Calculated properties

Compound  Space group  System  Method  Remark  Top optical phonon [cm⁻¹]  observed
ZrHfBa2O6  Fm-3m  (001) plane strained biaxially by -1%  MACE-MPA-0+D3(BJ) (machine-learned potential)  without LO-TO splitting  799  -
YNbO4  P21/c  -  SevenNet-0 (machine-learned potential)  without LO-TO splitting  756  YNbO4 (M fergusonite (monoclinic), C2/c): highest zone-centre phonon = 815 cm⁻¹ (powder, Raman-active modes only, Raman spectroscopy)
K2NaAuF6  Fm-3m  -  GGA-PBEsol  doubtful: the cells may be in different spin or electronic states, so their differences needn't come from the stated change; without LO-TO splitting  497  -
Al4CO4  I-4  -  SevenNet-l3i5+D3(BJ) (machine-learned potential)  without LO-TO splitting  836  -
Mg2AsH  R-3m  -  r²SCAN  without LO-TO splitting  727  -
Mg4IrCu  I422  at 5 GPa  HISS  without LO-TO splitting  330  -
Ga3B2As4Sb  Cm  -  PET-MAD-S 1.6 (machine-learned potential)  without LO-TO splitting  584  -
Mo3Nb2  R-3m  under 2 GPa  r²SCAN  without LO-TO splitting  249  -
Pt5Ti  Cmmm  -  r²SCAN  without LO-TO splitting  226  -
ordered Mg0.5Zn0.5S  I-42d  under 2 GPa  GGA-PBEsol  without LO-TO splitting  369  -
ZnWNb2  P4/mmm  -  PET-OMat-S (machine-learned potential)  without LO-TO splitting  219  -
HfZrO4  Pmn21  +1.5% uniaxial strain along [100]  r²SCAN  without LO-TO splitting  695  -
Zn2AsBr  I-42d  -  GGA-PBEsol  without LO-TO splitting  295  -
CuKCl2  I-42d  +1.5% biaxial (001) strain at constant perpendicular cell length  GGA-PBEsol  without LO-TO splitting  264  -
FeB-type HfSi  -  +1.5% biaxial (100) strain at constant perpendicular cell length  GGA-PBEsol  without LO-TO splitting  387  -
Hg3Se2Te  P3m1  -  PET-OMat-S (machine-learned potential)  without LO-TO splitting  158  -
ordered In0.25Al0.75P  Cm  -  GGA-PBEsol  without LO-TO splitting  439  -
GaInB2P3Sb  Cm  -  r²SCAN  without LO-TO splitting  677  -
Cd2Ag3  Immm  -1.5% uniaxial strain along [001]  GGA-PBEsol  without LO-TO splitting  150  -
Sn4InCo  P4/mmm  -  PET-OMat-S (machine-learned potential)  without LO-TO splitting  151  -
β-As2Te3  R-3m  (0001) plane strained biaxially by +0.8%  r2SCAN+D3(BJ)  without LO-TO splitting  203  unstrained As2Te3 (R-3m): highest zone-centre phonon = 198.3 cm⁻¹ (powder, 295 K, Raman scattering)
Ga4Ta3HfSb4  I4mm  -  PET-MAD-S 1.6 (machine-learned potential)  without LO-TO splitting  231  -
C2HgN2  I-42d  under 1 GPa  HSE06+D3(BJ)  without LO-TO splitting  2325  C2HgN2 (I-42d) at ambient pressure: highest zone-centre phonon = 2194 cm⁻¹ (infrared spectroscopy)
LiNaO  F-43m  -  MACE-MPA-0+D3(BJ) (machine-learned potential)  without LO-TO splitting  375  -
Ga5CuY  P4/mmm  -  GGA-PBEsol  without LO-TO splitting  228  -
monoclinic In2Ge2O7  -  +1.2% [100]/[010] shear strain  GGA-PBEsol  without LO-TO splitting  979  -
InAlRaTe4  I222  -  HSE  without LO-TO splitting  314  -
AgZnScY  F-43m  -  PET-OMat-S (machine-learned potential)  without LO-TO splitting  173  -
chalcopyrite MgSiN2  -  under 20 GPa  PET-MAD-S 1.6+D3(BJ) (machine-learned potential)  without LO-TO splitting  982  MgSiN2 (wurtzite-derived orthorhombic, Pna21) at ambient pressure: highest zone-centre phonon = 1026 cm⁻¹ (powder, Raman)
SrBi2ZrO6  R3  at 8 GPa  r2SCAN+D3(BJ)-ATM  without LO-TO splitting  655  -
Pt5Au  P4/mmm  +2.4% biaxial strain in the (001) plane, other dimensions held  SevenNet-0 (machine-learned potential)  without LO-TO splitting  106  -
CdGa4Sb4Te  R3m  on the lattice of CdGa4Bi4Te  PET-OMat-S+D3(BJ) (machine-learned potential)  without LO-TO splitting  194  -